In2Sb2AlP5 in Cm, no. 8 by SevenNet-l3i5 (machine-learned potential) (remark: doubtful: it relaxed to a cell whose proportions differ from the given one's by over 8%; without LO-TO splitting) -> top zone-centre optical mode 413 cm^-1
YTaO4 in P-4m2, no. 115 by r2SCAN0 -> calculated bandgap 5.00 eV [observed: YTaO4 (phase not stated): optical gap = 5.1 eV (undoped, absorption and luminescence spectra)]
Rb5Ag3 in P3m1, no. 156 by DFT (PBE) -> density of electronic states g(E) within roughly 0.2 eV on either side of the Fermi level 0.524 states/eV per atom
PbSi7 in I-42m, no. 121 by DFT (PBE) -> bulk modulus B0 75 GPa
Cd2ZnSeTe2 in Imm2, no. 44 by DFT (PBEsol) -> volume 30.1 Å3/atom
β-SrSi2, +1.5% biaxial strain in the (001) plane by DFT (PBE) -> density of electronic states g(E) within roughly 0.2 eV on either side of the Fermi level 0.310 states/eV per atom, strain energy Es 3.117 meV atom⁻¹, direction-averaged in-plane stress σip (positive for tension) 1.455 GPa
Ti3W3Al2C4 in P-3m1, no. 164 by optB88-vdW (remark: doubtful: it includes the strain energy of another functional's geometry) -> heat of formation -0.58 eV atom⁻¹
ordered CdSe0.25Te0.75 in R-3m, no. 166 by DFT (LDA) -> calculated bandgap 0.00 eV
ordered Hf0.5Ti0.5SeTe in P3m1, no. 156 by r2SCAN+D3(BJ) -> lattice constant a 3.759 Å, cell length c 12.86 Å, density 6.747 g/cm³, average nearest-neighbor distance 2.676 Å, d_min(Se–first shell) 2.555 Å, longest Se bond length in the first coordination shell 2.640 Å
ZnSnO3 in C2/m, no. 12, +2% uniaxial strain along [010], other dimensions held by DFT (PBEsol) -> electron band mass 0.16 m₀
MoCrO5S in Pm, no. 6, -1.5% biaxial strain in the (001) plane by r2SCAN+rVV10 -> strain energy Es 2.461 meV atom⁻¹, direction-averaged in-plane stress σip (positive for tension) -1.600 GPa
Ag3Cu2NiSn2 in Pmm2 by PET-OMat-S (machine-learned potential) -> min. optical phonon freq. at Γ (imag. as negative) 29.56 cm^-1
ordered Sn0.75Ge0.25O in Cm, no. 8 by DFT (PBEsol) (remark: doubtful: it includes the strain energy of another functional's geometry) -> heat of formation -1.14 eV atom⁻¹
Ga2Al2SiO8 in C2/m, no. 12 by MACE-MPA-0 (machine-learned potential) -> volume 10.5 Å3/atom
NiAl in Pm-3m, no. 221, on the lattice of PdAl by DFT (r2SCAN) -> net magnetic moment μ 0.00 μB per atom
Pb2SnTiO6 in P4/mmm, no. 123 by DFT (PBEsol) -> calculated smallest valence-to-conduction band gap at the same k-point 1.841 eV
IrMoNi2Si4 in Pm by DFT (PBEsol) -> density of electronic states g(E) within roughly 0.2 eV on either side of the Fermi level 0.298 states/eV per atom
PbSi2Ge3 in I-4m2 by MACE-MPA-0 (machine-learned potential) -> min. optical phonon freq. at Γ (imag. as negative) 54.07 cm^-1
GeTiO3 in P4mm, no. 99 by DFT (PBE) -> calculated smallest valence-to-conduction band gap at the same k-point 2.657 eV
Sc2BiRuO6 in R3, no. 146 by MACE-MPA-0 (machine-learned potential) -> c44 55.78 GPa, Poisson's ratio from the Hill-averaged bulk and shear moduli 0.355, polycrystalline longitudinal sound velocity 5.642 km s⁻¹, S-wave velocity of the polycrystalline material 2.672 km s⁻¹, ΘD (elastic) 383.5 K
CsCdClI2 in Pmmm, no. 47 by DFT (PBE) -> Voigt–Reuss–Hill shear modulus 8.43 GPa, VRH Young's modulus 21.95 GPa, Poisson's ratio from the Hill-averaged bulk and shear moduli 0.302, polycrystalline longitudinal sound velocity 2.563 km s⁻¹, S-wave velocity of the polycrystalline material 1.366 km s⁻¹
LaYHf2O7 in Imma, no. 74, +1% biaxial strain in the (100) plane, other dimensions held by PBE0@PBE -> calculated smallest valence-to-conduction band gap at the same k-point 6.244 eV
ScIn2GaO6 in R3, no. 146 by DFT (r2SCAN) (remark: doubtful) -> reciprocal of the direction-averaged inverse hole effective mass 1.647 m₀
CsCl-type RuAl, +1.5% biaxial strain in the (111) plane by AM05 -> volume 13.4 Å3/atom [observed: unstrained RuAl (Pm-3m): volume = 13.39 Å³/atom (diffraction)]